Simulation summary

At the GGA-PBEsol level, tetragonal Ag7Cu (I4/mmm, tetragonal) shows an elastic constant C44 of 55.62 GPa, a Voigt-Reuss-Hill Poisson ratio ν_VRH of 0.367, a speed of sound (longitudinal, polycrystalline) of 4.022 km s⁻¹, a S-wave velocity of the polycrystalline material of 1.845 km s⁻¹ and a Θ_D (elastic) of 245.5 K.

At the GGA-PBEsol level, monoclinic BaEu2Cu6Al3 (C2/m, monoclinic) (+3.6% biaxial strain parallel to (010), zero out-of-plane strain) shows a calculated band gap E_g of 0.00 eV.

At the r²SCAN level, Ta2NiSi2 (P4/mbm) shows a DOS near E_F (about ±0.2 eV) of 0.536 states/eV per atom, an arithmetic mean of the Voigt and Reuss shear moduli of 104.2 GPa, a Young's modulus (Voigt–Reuss–Hill average) of 269.7 GPa, an elastic constant C11 of 317.1 GPa, an elastic constant C12 of 135.2 GPa and an elastic constant C13 of 190.8 GPa.

At the CHGNet 0.3.0 (machine-learned potential) level, orthorhombic Li2HgGeS2Se2 (Fmm2, orthorhombic) (biaxially strained by -2% in the (001) plane) shows a cell volume per atom of 24.0 Å³/atom.

According to OFR2, triclinic C7H8O2Se (P-1, triclinic) has a calculated minimum direct band gap of 2.551 eV.

At the r²SCAN level, cubic UFe2In (Fm-3m, cubic) (remark: doubtful) shows a ΔH_f of 0.16 eV per atom.

According to PET-MAD-S 1.6 (machine-learned potential), tetragonal GaBSi4As2 (I-4, tetragonal) has a cell volume per atom of 18.7 Å³/atom.

According to SevenNet-0 (machine-learned potential), hexagonal ZrMn6GaPb5 (P-6m2, hexagonal) (remark: not the ground state) has a bulk modulus B of 65 GPa.

At the B1WC level, rhombohedral Mg3MoO6 (R3, rhombohedral) shows a calculated minimum direct band gap of 4.084 eV.

At the GGA-PBEsol level, SrCaF4 (P4/mmm) shows a cell volume per atom of 14.6 Å³/atom.

At the HSE level, monoclinic Sr8Te3SeH8 (C2/m, monoclinic) shows a calculated band gap E_g of 2.48 eV.

At the r²SCAN level, tetragonal V3Ta5 (P4/mmm, tetragonal) (biaxially strained by +2% in the (001) plane) shows a (001) out-of-plane strain of -2.292 %.

At the SCAN level, hexagonal Pt2Si (diplatinum silicide) (P6_3/mmc, hexagonal) (remark: doubtful: it includes the strain energy of another functional's geometry) shows a ΔH_f of -0.52 eV per atom. In the lab, Pt2Si (I4/mmm) shows a formation enthalpy of -213 kJ/mol (298 K).

According to GGA-PBEsol, tetragonal Rb2NbSeCl5 (I4mm, tetragonal) has a cell volume per atom of 28.2 Å³/atom.

According to MACE-MPA-0 (machine-learned potential), cubic LiTiRhSn (F-43m, cubic) has an arithmetic mean of the Voigt and Reuss shear moduli of 58.91 GPa, a Young's modulus (Voigt–Reuss–Hill average) of 156.0 GPa, an elastic constant C11 of 194.0 GPa, an elastic constant C12 of 124.2 GPa, an elastic constant C44 of 83.65 GPa and a Voigt-Reuss-Hill Poisson ratio ν_VRH of 0.324.

According to GGA-PBEsol, rhombohedral BaCoNi3O8 (R-3m, rhombohedral) (remark: without LO-TO splitting) has a maximum zone-center phonon frequency (no LO-TO splitting) of 608 cm⁻¹.

According to DSH, C8H26Al2N4 (P-1) (at 3 GPa) has a calculated band gap E_g of 6.97 eV.

According to DFT-LDA, orthorhombic Y3Ni4Ge4 (Immm, orthorhombic) has a DOS near E_F (about ±0.4 eV) of 0.625 states/eV per atom.

According to optB88-vdW, AgCoI4 (C2) has a magnetic moment of 0.00 Bohr magnetons per atom.

At the DFT-LDA level, MgCdCl2 (C2/m) shows a reciprocal of the direction-averaged inverse hole effective mass of 0.359 m_e.

At the optPBE-vdW level, cubic ZrRuFeSn (F-43m, cubic) shows a calculated band gap E_g of 0.00 eV.

According to r²SCAN, PtS (P42/m) (+2.25% shear strain between [100] and [001]) has a m_e* of 0.72 m_e.

At the HSE level, tetragonal Sr2InBi5 (I4/mmm, tetragonal) (at the lattice parameters of Ca2InBi5) shows a calculated band gap E_g of 0.00 eV.

According to rVV10, triclinic C4H6Cl10Ge4 (P-1, triclinic) (+0.5% axial strain in the [010] direction) has an E_strain of 0.042 meV atom⁻¹ and a uniaxial stress (tension positive) of 0.016 GPa.

At the GGA-PBEsol level, Co2Ge (Pnma) (-0.8% uniaxial strain along [010]) shows a lattice parameter a of 4.961 Å, a cell length b of 3.740 Å, a lattice parameter c of 7.152 Å, a ρ_calc of 9.535 g/cc, an average nearest-neighbour interatomic distance of 2.336 Å and a smallest first-neighbour distance of germanium of 2.319 Å. Experiment gives Co2Ge (orthorhombic Co2Si-type, Pnma) a = 5.02, b = 3.82, c = 7.26 Å (XRD, on the paper's own axes). Experiment gives unstrained Co2Ge (hexagonal, P63/mmc) a density of 8.91 g/cm³ (theoretical).

According to r2SCAN+D3(BJ), monoclinic C16H10ZnN4S4 (C2, monoclinic) (+2% biaxial strain parallel to (010), zero out-of-plane strain) has a reciprocal of the direction-averaged inverse hole effective mass of 4.383 m_e, an E_strain of 0.669 meV atom⁻¹ and an avg. in-plane stress (+ = tension) of 0.443 GPa.

At the r²SCAN level, monoclinic SnGe5SeTe5 (Cm, monoclinic) (remark: doubtful) shows a reciprocal of the direction-averaged inverse hole effective mass of 0.242 m_e.

At the LAK level, Pt2NiAl3 (P-4m2) (at 8 GPa) shows a DOS near E_F (about ±0.2 eV) of 0.457 states/eV per atom.

According to PBEsol+DMFT, tetragonal Sn3CoNi12 (P4/mmm, tetragonal) has a largest long-lived d-shell local moment in the paramagnetic state of 1.481 μ_B and a largest instantaneous d-shell magnetic moment of 1.817 μ_B.

At the MACE-MPA-0 (machine-learned potential) level, monoclinic Ti3Fe2Co (Cm, monoclinic) shows a cell volume per atom of 13.5 Å³/atom.

According to evGW@r2SCAN, SnWO5 (C2) (+1% uniaxial strain along [010]) has a calculated band gap E_g of 4.64 eV.

According to PET-OMAD-S (machine-learned potential), orthorhombic SrMgSn2Se4 (Imma, orthorhombic) (Imma-ordered, unlike-pair fraction 62%) has a ΔH_f of -1.01 eV per atom.